Simulation summary

Formula, Symmetry, System, experiment, Method, Remark, Result
orthorhombic RuB2 (ruthenium diboride), #59, +0.5% (100) biaxial strain, -, HISS, -, electronic density of states near the Fermi level (within about 0.2 eV) 0.103 states/eV per atom; ΔE vs. the undeformed cell 0.972 meV/atom; mean in-plane stress σ_∥ (positive = tensile) 3.586 GPa
trigonal CGe2Si5, #156, -, -, r²SCAN, -, electronic density of states near the Fermi level (within about 0.2 eV) 0.057 states/eV per atom
SrMg2P2O8, P-3, -, -, HSE, -, volume 14.4 Å^3/atom
tetragonal Li2KSbS4, #121, -, -, r2SCAN+D4, -, hole effective mass m_h* harmonically averaged over directions 5.053 m0
tetragonal CaTiN2 (calcium titanium nitride), #122, same cell size and shape as CaSnN2, -, GGA-PBEsol, -, static dielectric constant 37.8
MgZn3S2Te2, R3m, -, -, GGA-PBEsol, -, electron effective mass m* 0.13 m0
orthorhombic Ta2TiVSi4 (tantalum titanium vanadium silicide), #25, -, -, GGA-PBEsol, without LO-TO splitting, highest Γ-point phonon frequency 421 cm-1
trigonal Pb2CdI6 (lead cadmium iodide), #162, -, -, evGW0@r2SCAN, -, calculated lowest direct band-gap energy E_dir 3.847 eV
hexagonal TiGaB (titanium gallium boride), #187, -, -, rVV10, -, electronic density of states near the Fermi level (within about 0.4 eV) 0.235 states/eV per atom
tetragonal intermetallic Sr2NaLaIr, #123, -, -, WC, -, electronic density of states near the Fermi level (within about 0.2 eV) 0.618 states/eV per atom
monoclinic zirconium oxide, -, -, volume = 11.74 Å³/atom (diffraction), rigid-ion Morse (force field), -, volume 11.8 Å^3/atom
WP, I41md, -, -, vdW-DF-cx, -, electronic density of states near the Fermi level (within about 0.2 eV) 0.540 states/eV per atom; average band velocity magnitude at E_F 4.725 10⁵ m/s
rhombohedral BeCd2ZnTe4 (beryllium cadmium zinc telluride), #160, +3% (0001) biaxial strain, -, PET-OMAD-S (machine-learned potential), -, ΔE vs. the undeformed cell 12.11 meV/atom; mean in-plane stress σ_∥ (positive = tensile) 2.155 GPa
triclinic Tl2MgCaBr5Cl, #1, -, -, evGW@r2SCAN, -, calculated electronic band gap 6.33 eV
orthorhombic Cu2SnS3 (dicopper tin trisulfide), #44, +2% (001) biaxial strain, -, r2SCAN-L, -, electronic density of states near the Fermi level (within about 0.2 eV) 0.067 states/eV per atom
RaPbSe2, R-3m, -, -, SOGGA, -, formation energy per atom -1.15 eV/atom
monoclinic ordered Mg0.6Zn0.4O, #12, +0.75% (010) biaxial strain, -, MACE-MPA-0 (machine-learned potential), -, volume 10.0 Å^3/atom
hexagonal ordered Cs0.5Rb0.5ScO2, #187, -, -, RPA@r2SCAN, -, formation energy per atom -2.92 eV/atom
cubic Sn3InO (tin indium oxide), #221, "(001) biaxial strain, ε_∥ = +2%, ε_⊥ = 0", -, GGA-PBEsol, -, lowest optical phonon frequency at Γ (imaginary shown as negative) -190.1 cm-1
tetragonal Bi2Ba5OTe, #123, -, -, MACE-MPA-0 (machine-learned potential), -, bulk modulus B 30 GPa
V2Pt3Zn, P4/mmm, "+1.5% uniaxial strain along [001], other dimensions held", -, SevenNet-l3i5 (machine-learned potential), -, ΔE vs. the undeformed cell 2.265 meV/atom; axial stress under uniaxial loading (tensile positive) 3.189 GPa
hexagonal Cs3AsO4 (cesium orthoarsenate), #173, same cell size and shape as Tl3AsO4, -, r²SCAN, -, "lowest optical phonon frequency at Γ (imaginary shown as negative) 49.79 cm-1; average high-frequency dielectric constant 2.998; n_avg (long-wavelength limit, mean over directions) 1.732; optical anisotropy Δn (n_e − n_o) 0.004"
cubic intermetallic YCo4Ga, #216, uniaxial [001] strain of -3%, -, r²SCAN, -, lowest optical phonon frequency at Γ (imaginary shown as negative) 103.1 cm-1
hexagonal ZrNbAlC (zirconium niobium aluminum carbide), #187, -, -, GGA-PBEsol, without LO-TO splitting, highest Γ-point phonon frequency 616 cm-1
rhombohedral InCdAsS, #160, -, -, HSE, -, unit-cell parameter a 4.253 Å; c 20.75 Å; ρ_calc 5.123 g/cm3; mean nearest-neighbor separation 2.571 Å; shortest As–neighbor distance in the first coordination shell 2.602 Å; maximum first-shell bond length around arsenic 2.631 Å
tetragonal CdLa2N2 (cadmium lanthanum nitride), #139, -, -, optB86b-vdW, -, electronic density of states near the Fermi level (within about 0.2 eV) 0.318 states/eV per atom
B4Se4Cl3F, Amm2, -, -, r2SCAN+D3(BJ), -, volume 23.7 Å^3/atom
rhombohedral ordered MgIn1.5Ga0.5O4, #166, -, -, r2SCAN+D4, -, electron effective mass m* 0.28 m0
tetragonal ordered MgMnSe0.5Te1.5, #115, -, -, GGA-PBEsol, not the ground state, bulk modulus B 43 GPa
InGa3AlAs5, Imm2, -, -, GGA-PBEsol, -, hole effective mass m_h* harmonically averaged over directions 0.082 m0; arithmetic mean of the Voigt and Reuss shear moduli 37.96 GPa; isotropic Young's modulus in the Voigt–Reuss–Hill (VRH) scheme 95.69 GPa; Poisson's ratio ν_H in the Hill approximation 0.261; empirically estimated Vickers hardness 5.731 GPa
tetragonal intermetallic WCo3Al2, #123, -, -, EAM (force field), doubtful: it relaxed to a cell whose proportions differ from the given one's by over 8%, lowest optical phonon frequency at Γ (imaginary shown as negative) 85.86 cm-1
rhombohedral PbK2Se2O8, #166, -2.4% (11-20) biaxial strain, -, GGA-PBEsol, -, "lowest optical phonon frequency at Γ (imaginary shown as negative) -28.52 cm-1; average high-frequency dielectric constant 3.364; n_avg (long-wavelength limit, mean over directions) 1.834"